First-principles data

1. Li2Zn3Ga in R-3m: DFT (r2SCAN) volume 15.7 Å³ per atom
2. Fe4AlGe in P3m1, (0001) surface: DFT (r2SCAN) surface energy 1.49 J/m²
3. Li4Sr3Si2N6 in C2/m: an estimate of Ce³⁺'s light (PBEsol ΔSCF and a learned potential's force constants) estimated Stokes shift of Ce³⁺ 0.22 eV, estimated width of each of Ce³⁺'s two emission bands at 300 K 194 meV
4. TiSn9O20 in C2/m: DFT (r2SCAN) volume 11.9 Å³ per atom
5. Hf2TiSi2 in P4/mbm, (221) surface: DFT (PBEsol) work function 4.10 eV
6. AgAl3As2Te2 in Cmm2: derived from a search for surface states (r2SCAN+rVV10) (remark: may differ on a face or cut of like energy) share of the crystal's semilocal gap that the face keeps 100 %
7. lanthanum dititanate (010) surface in Cmc21: r2SCAN+rVV10 surface energy 0.86 J/m²
8. IrZn15Sn16Sb32 in P-4: HSEsol magnetic moment 0.00 μB per atom